Simulation summary

Calculations on InAlTe₃ in Cc, monoclinic with r²SCAN yield an average volume per atom of 35 Å³/atom.
With HSE06, we obtain for Mg₃Ta₂O₈ in C2/c, monoclinic an average volume per atom of 12 Å³/atom.
With r²SCAN, we obtain for AgMg₂InSe₄ in Cm, monoclinic an average volume per atom of 27 Å³/atom.
With r²SCAN+rVV10, we obtain for Mg₂HgCdSe₄ in I4̄, tetragonal an average volume per atom of 27 Å³/atom.
With r²SCAN, we obtain for LuHfN2 in I41/amd an average volume per atom of 12 Å³/atom.
Calculations on SnGe₃O₈ in Immm, orthorhombic with HSE06 yield an average volume per atom of 10 Å³/atom.
With r²SCAN, we obtain for LiRhSi in P4/nmm, tetragonal an average volume per atom of 16 Å³/atom.
Calculations on PdIn₇Se₂₀ in P1, triclinic with r²SCAN+rVV10 yield an average volume per atom of 28 Å³/atom.
Calculations on Ba₃ZnO₄ in Pnma, orthorhombic with r²SCAN yield an average volume per atom of 18 Å³/atom.
Calculations on K₂PtTe₂ in Immm, orthorhombic with r²SCAN yield an average volume per atom of 33 Å³/atom.
Calculations on Sr₂IrZn in R3m, rhombohedral with rev-vdW-DF2 yield an average volume per atom of 32 Å³/atom.
Calculations on YNiSb in F-43m with r²SCANh yield an average volume per atom of 21 Å³/atom. In the lab, it shows a volume of 20.96 Å³/atom (diffraction).
With r²SCAN, we obtain for Zr₂Cu₂In in P4₂/mnm, tetragonal an average volume per atom of 18 Å³/atom.
Calculations on RhHg₇As₁₆ in P1, triclinic with r²SCAN+rVV10 yield an average volume per atom of 25 Å³/atom.
Calculations on LiAuI₄ in P2₁/c, monoclinic with r²SCAN+rVV10 yield an average volume per atom of 33 Å³/atom. Measurements on it find a volume of 33.09 Å³/atom (diffraction).
Calculations on Ti₃Te₂ in I4/mmm, tetragonal with r²SCAN+rVV10 yield an average volume per atom of 22 Å³/atom.
Calculations on Y₄C₃ in I4̄3d, cubic with r²SCAN yield an average volume per atom of 17 Å³/atom.
Calculations on zinc-blende aluminium antimonide with r²SCAN yield an average volume per atom of 29 Å³/atom. When AlSb (F-43m) is measured, the volume is 28.86 Å³/atom (diffraction).
Calculations on Hg₃ZnSe₄ in I4̄2m, tetragonal with r²SCAN+rVV10 yield an average volume per atom of 27 Å³/atom.
Calculations on Mg₂TeO₅ in Cmcm, orthorhombic with r²SCAN+rVV10 yield an average volume per atom of 12 Å³/atom.
Calculations on Hf₂TiSi₂ in P4/mbm, tetragonal with r²SCAN yield an average volume per atom of 17 Å³/atom.
With r²SCAN, we obtain for Li₂CuGa₃ in C2/c, monoclinic an average volume per atom of 15 Å³/atom.
With r²SCAN+rVV10, we obtain for CaIn2Te4 in R-3m (no spin) an average volume per atom of 32 Å³/atom.
With r²SCAN, we obtain for Hf₂FeSi₂ in C2/m, monoclinic an average volume per atom of 16 Å³/atom.
Calculations on YBi3O6 in R-3 with r²SCAN yield an average volume per atom of 17 Å³/atom.
With r²SCAN+rVV10, we obtain for ScSbS₃ in P2₁/m, monoclinic an average volume per atom of 23 Å³/atom.
With r²SCAN, we obtain for CaPtIn₅ in P4/mmm, tetragonal an average volume per atom of 24 Å³/atom.
Calculations on Ti₃Ge in I4̄, tetragonal with r²SCAN yield an average volume per atom of 17 Å³/atom.
Calculations on Ti4BeN2 in Cmcm with r²SCAN yield an average volume per atom of 12 Å³/atom.
With r²SCAN, we obtain for GdMnAl₄ in Cmcm, orthorhombic an average volume per atom of 18 Å³/atom.
With r²SCAN, we obtain for Ba₂SiTe₄ in P2₁/m, monoclinic an average volume per atom of 38 Å³/atom.
With r²SCAN, we obtain for La₃CuGeSe₇ in P6₃, hexagonal an average volume per atom of 26 Å³/atom. As measured, it has a volume of 25.46 Å³/atom (diffraction).